C1 N2 Nb2 W1 (space group Imm2) | vdW-DF-cx (remark: doubtful: it includes the strain energy of another functional's geometry) | formation energy -1.08 eV atom⁻¹
Cd2SnGeO6 (space group R3), at 8 GPa | B3LYP | computed bandgap energy 3.03 eV
Mo1 O9 W2 (space group Cmmm), ε_[001] = -1.6%, uniaxial | PBE | strain energy 7.177 meV/atom | uniaxial stress σ (positive in tension) -9.243 GPa
Ge1 Ir2 Pt2 Si3 (space group Pm) | PET-OMat-S (machine-learned potential) | average volume per atom 15.3 Å³ per atom
Pb1 Sn4 Te5 (space group I4/mmm) | r²SCAN | computed smallest direct gap 0.303 eV
Mn3 N1 Rh1 (space group Pm-3m), (001) biaxial strain, ε_∥ = +3.6%, ε_⊥ = 0 | PBE (remark: doubtful) | average DOS within approximately ±0.2 eV of the Fermi level 1.446 states/eV per atom
Na2Ta2P3Cl3 (space group Amm2) | PBE | average volume per atom 20.8 Å³ per atom
Zn3InGaO6 (space group R3m), +1.5% uniaxial strain along [0001] | PBE | hole effective mass (harmonic mean over directions) 0.895 m0 | strain energy 1.363 meV/atom | uniaxial stress σ (positive in tension) 2.575 GPa
As1 Pb2 Pd3 (space group R-3m) | PET-MAD-S 1.6 (machine-learned potential) | elastic modulus C44 5.45 GPa
LaBiFe2O6 (space group R32), spins ferromagnetic | PBEsol | average volume per atom 11.2 Å³ per atom
Mg3P2 (magnesium phosphide) (space group P-3m1) | PBEsol | electron effective mass m* 0.33 m0
Bi4 S3 Te3 (space group Immm), under 2 GPa | LDA | a 3.781 Å | lattice parameter b 5.981 Å | c lattice constant 23.20 Å | theoretical density 8.326 g/cm3 | average nearest-neighbor distance ⟨d_NN⟩ 2.878 Å | first-shell ⟨d⟩ at the Bi site 2.948 Å
Ag3 Al3 Cu1 Pt1 (space group P4mm), in the PtNi3CuAl3 lattice | r²SCAN | average DOS within approximately ±0.2 eV of the Fermi level 0.196 states/eV per atom
Au1 La1 (space group Cmcm), under 2 GPa | SevenNet-l3i5 (machine-learned potential) (remark: without LO-TO splitting) | highest-frequency Γ mode without LO–TO splitting 111 1/cm
Hf1 N5 Nb2 Zr2 (space group R3m), ε_[0001] = +0.5%, uniaxial | r²SCAN | average volume per atom 11.4 Å³ per atom
ZrIr4Ga (space group F-43m) | PET-OMat-S (machine-learned potential) (remark: without LO-TO splitting) | highest-frequency Γ mode without LO–TO splitting 267 1/cm
C1 Li2 Sr2 Te1 (space group Pmn2_1) | HSE06@PBE | computed smallest direct gap 1.182 eV
Mo2 Nb1 P4 Ta1 (space group P3m1) | SevenNet-l3i5 (machine-learned potential) | formation energy -0.87 eV atom⁻¹
Cd1 Hf1 O7 Si2 (space group C2) | MACE-MPA-0 (machine-learned potential) | formation energy -2.88 eV atom⁻¹
Au2 Cu1 In1 Sn4 (space group P2/m), uniaxial strain ∥ [100]: +2.25%, transverse dimensions constant | PBEsol | average DOS within approximately ±0.2 eV of the Fermi level 0.432 states/eV per atom | strain energy 3.535 meV/atom | uniaxial stress σ (positive in tension) 2.363 GPa
Mo1 S4 W1, nanosheet, uniaxial ΔL/L_0 = -0.75% along the in-plane direction orthogonal to a shortest lattice vector | PBEsol | ionization energy 5.81 eV
TiO2 (titania) (space group C222_1) | LDA | average volume per atom 23.6 Å³ per atom [expt.: TiO2 (P42/mnm): volume = 10.40 Å³/atom (diffraction)]
SnGeO2 (space group Cmc21) | HSE06@PBE | computed smallest direct gap 2.930 eV
K2 Nb1 Se6 Ta1 (space group P4/mmm) | SevenNet-l3i5 (machine-learned potential) | isotropic shear modulus μ (Hill approximation) 17.63 GPa | modulus of elasticity (Hill average) 48.15 GPa | elastic modulus C11 108.8 GPa | elastic modulus C12 35.67 GPa | elastic modulus C13 35.09 GPa | elastic modulus C33 106.4 GPa